Simulation summary

InTe-I, (110) face by DFT (r2SCAN) → E_surf 0.14 J/m2
HfZr2 [Cmcm], (010) surface by DFT (r2SCAN) → work function 3.77 eV
SrLa2IrO6 [P21/c] by hybrid DFT (HSE06) → calculated bandgap 1.62 eV
Y8Al3AsO19 [P21], (001) face, different surface termination by DFT (r2SCAN) (remark: may be polar) → E_surf 1.33 J/m2
Sr7ZnMn16F48 [P-31m] by hybrid DFT (HSE06) → calculated bandgap 4.78 eV
Cu2SiO3 [C2/c] by DFT (r2SCAN) → crystallographic density Dx 4.37 g/cm³, E_compound − E_competing phases 84 meV per atom, cohesive energy 5.16 eV per atom
Co9Ti3Si16B2O50 [P1] by r2SCAN+U+rVV10 (remark: the magnetic order is undecided) → largest local moment 2.57 μB, saturation magnetization 0.08 T, energy change from FM to the most stable non-FM ordering -8 meV per magnetic atom
Ra2MgWO6 [Fm-3m] by DFT (r2SCAN) → formation enthalpy -2.91 eV per atom
BeCdSn2P4 [I-4] by a search for surface states (r2SCAN) (remark: may differ on a face or cut of like energy) → calculated intrusion of empty surface bands into the bulk gap 0.42 eV, calculated intrusion of filled surface bands into the bulk gap 0.07 eV, calculated combined extension of occupied and unoccupied surface states into the gap 0.49 eV
Ti2TaNbC4 [P2/c] by DFT (r2SCAN) → crystallographic density Dx 8.12 g/cm³, E_compound − E_competing phases -1 meV per atom, cohesive energy 7.65 eV per atom, density of states at the Fermi level 0.29 per eV per atom
InAl2Sb3 [Cmc21] by DFT (r2SCAN) → G 28 GPa, elastic modulus (E) 72 GPa
Nb3Ir5 [I4/mmm] by DFT (r2SCAN) → volume per atom 15.3 Å3/atom
ScP2O2N3 [P21/c] by DFT (r2SCAN) → E_compound − E_competing phases -12 meV per atom
LaRh2B2 [Fddd] by DFT (r2SCAN) → calculated bandgap 0.00 eV
Y2BiScO6 [R-3] by DFT (r2SCAN) → crystallographic density Dx 6.21 g/cm³, E_compound − E_competing phases 83 meV per atom, cohesive energy 6.31 eV per atom
theta-TaN [P-6m2], spin polarization neglected by DFT (r2SCAN) → volume per atom 10.8 Å3/atom [measured: TaN (P-6m2): volume 10.78 Å³/atom (diffraction)]
V5O12 [P21/c] by r2SCAN+U → interstitial lithium storage capacity 59 mAh/g
Be3Ga2Si6O18 [P6/mcc] by hybrid DFT (HSE06) → calculated bandgap 6.73 eV
Rb7Hg4TlTe4 [P-43m] by r2SCAN+rVV10 (remark: with spin-orbit coupling) → E_compound − E_competing phases 35 meV per atom
Y2RhIrW2O12 [Pc] by hybrid DFT (HSE06) → calculated bandgap 2.11 eV
Mg4Zn2As2Te3 [R-3m] by r2SCAN+rVV10 → formation enthalpy -0.74 eV per atom
CdIn2GeN4 [I-4] by DFT (r2SCAN) → calculated bandgap 0.27 eV
Cu2Ta4O11 [C2/c], (100) surface by r2SCAN+U (remark: perhaps lowered by a distortion) → E_surf 1.16 J/m2
CuAs [P63/mmc] by DFT (r2SCAN) → G 28 GPa, elastic modulus (E) 79 GPa